Computed values

Formula; Symmetry; System; Method; Remark; Result; experiment
Al2 Ga1 In1 O6; P-6m2; -; DFT-LDA; -; mean atomic volume 11 Å^3/atom; -
Hf1 O8 Ti2 Zr1; P2; -; r²SCAN; doubtful: it includes the strain energy of another functional's geometry; formation energy -3.6 eV per atom; -
Ge1 Sb2 Se4; R-3m; -; rev-vdW-DF2; -; total energy with respect to the I-4m2 structure 109.8 meV/atom; -
Cl1 K1 O4; F-43m; pressurized to 1.5 GPa; GGA-PBEsol; -; computed bandgap energy 5.4 eV; Cl1 K1 O4 (Pnma) at ambient pressure: band gap = 6.0 eV (approximate value)
K1 La1 Nb1 O6 Zr1; F-43m; -; PET-OMAD-S (machine-learned potential); -; mean atomic volume 14 Å^3/atom; -
O3 Pb1 Zr1; P4mm; keeping the PbTiO3 lattice; GGA-PBEsol; -; "lowest optical phonon frequency at Γ (imaginary shown as negative) 66.19 cm-1; average high-frequency dielectric constant 6.663"; unstrained O3 Pb1 Zr1 (Pbam): electronic permittivity = 4.8
Al2 Bi2 Ga3 N3; R3m; -; MACE-MPA-0 (machine-learned potential); -; formation energy -0.1 eV per atom; -
Ag1 F6 K2 W1; Fm-3m; -; GGA-PBEsol; -; "a 8.859 Å; crystallographic density D_x 4.623 g cm⁻³; average nearest-neighbour interatomic distance 2.285 Å"; -
PtNiSn2; P-3m1; -; r²SCAN; -; "electronic DOS in a window of about ±0.2 eV centered on the Fermi energy 0.426 states/eV per atom; average Fermi velocity 8.547 10⁵ m/s"; -
BaVO2S; P4/mmm; -; RPBE; doubtful; mean atomic volume 16 Å^3/atom; -
Sr2TiSnO6; P4/mmm; -; GGA-PBE; -; computed lowest direct bandgap 2.326 eV; -
wurtzite MgS; -; biaxially strained by -0.8% in the (0001) plane; GGA-PBEsol; -; mean atomic volume 22 Å^3/atom; unstrained MgS (Fm-3m): volume = 17.61 Å³/atom (diffraction)
Ca2 O6 Pt1 V1; C2/m; -; GGA-PBE; -; net magnetization 0.1 Bohr magnetons per atom; -
As1 Ba1 Ca2 P1; P4mm; +1.6% equibiaxial strain in (100), other strain components zero; SevenNet-l3i5 (machine-learned potential); -; "strain energy 3.592 meV/atom; mean in-plane stress σ_∥ (positive = tensile) 0.942 GPa"; -
MgZnSSe; P3m1; +3% biaxial strain in the (0001) plane; PBEsol+U; -; mean atomic volume 23 Å^3/atom; -
K5Cl4I; P4/mmm; -; PET-MAD-S 1.6 (machine-learned potential); -; incompressibility 15 GPa; -